At the DFT-PBEsol level, NiAuAg6In4 in Cm (+1% biaxial strain in the (010) plane) shows an average volume per atom of 17.8 Å³/atom. At the DFT-r2SCAN level, NbWO₅ in I4mm shows an average volume per atom of 18.4 Å³/atom. At the PET-MAD-S 1.6 (machine-learned potential) level, Pb4P in I4/mmm shows an average volume per atom of 28.9 Å³/atom. According to DFT-PBE, Mn6IrPd in P-6m2 (-0.8% uniaxial strain along [0001]) has an average volume per atom of 11.7 Å³/atom. At the DFT-PBEsol level, Ni₄AgCuSn₂ in Pm shows an average volume per atom of 13.5 Å³/atom. At the DFT-PBE level, shandite-type Ni₃Sn₂S₂ in R3̄m shows an average volume per atom of 16.8 Å³/atom. In experiments on it, the volume is 16.19 Å³/atom (diffraction). According to DFT-PBEsol, Ga₃Al₂Sb₅ in R3m has an average volume per atom of 28.9 Å³/atom. At the DFT-PBE level, HfTiTa₂Si₄ in Pmm2 shows an average volume per atom of 16.3 Å³/atom. According to Stillinger-Weber (force field), CdZn4S5 in R3m (-2.4% biaxial strain in the (0001) plane) has an average volume per atom of 20.2 Å³/atom. At the DFT-PBE level, Cu₂In₂S₃Se in C2 (+1% uniaxial strain along [010]) shows an average volume per atom of 23.0 Å³/atom. At the DFT-PBEsol level, Si2CGe in P3m1 (+2.25% uniaxial strain along [1-100]) shows an average volume per atom of 15.0 Å³/atom. At the DFT-PBEsol level, Mg₃ZnS₃Se in Pmm2 shows an average volume per atom of 22.5 Å³/atom.